Calculated properties

compound  space group  experiment  theory  remark  volume [Å³/atom]
ordered Ge0.8Si0.2  C2/m  -  rev-vdW-DF2  -  23.3
wakefieldite (yttrium orthovanadate)  -  volume = 13.28 Å³/atom (diffraction)  PW91  -  13.6
cubic perovskite calcium zirconium oxide  -  volume = 12.99 Å³/atom (diffraction)  PBE  -  14.2
SOD-zinc(II) oxide  -  ZnO (P63mc): volume = 11.90 Å³/atom (293 K, diffraction)  rigid-ion Morse (force field)  -  14.3
Ag-In-Sn compound AgInSn  P3m1  -  PET-OMAD-S (machine-learned potential)  -  22.6
MoPt2-type VNi2  -  volume = 11.57 Å³/atom (diffraction)  PBE  -  11.5
ordered GaP0.5As0.5  C2  -  r2SCAN  -  21.5
Ge1 La1 Pt2 Si1  P4/nmm  -  MACE-MPA-0 (machine-learned potential)  -  19.2
Pt3Li3ZnSn  Pmm2  -  PET-OMat-S (machine-learned potential)  -  15.3
awaruite (Ni3Fe)  -  volume = 11.14 Å³/atom (diffraction)  PBEsol  -  10.6
cubic SrZrO3  Pm-3m  SrZrO3 (Pnma): volume = 13.79 Å³/atom (diffraction)  RPBE  -  14.8
PtNiGe2 (platinum nickel germanide)  Pmn2_1  -  CHGNet 0.3.0 (machine-learned potential)  doubtful: it relaxed to a cell whose proportions differ from the given one's by over 8%  16.0
ordered InP0.5As0.5  Pmn2_1  -  PET-OMat-S (machine-learned potential)  -  28.0
ordered Ta0.6Nb0.4C  Immm  -  PET-MAD-S 1.6 (machine-learned potential)  -  11.2
In6AlGaN8  Pm  -  PBE  -  14.7
O3 S3 Y4  Pnc2  -  r2SCAN  -  20.9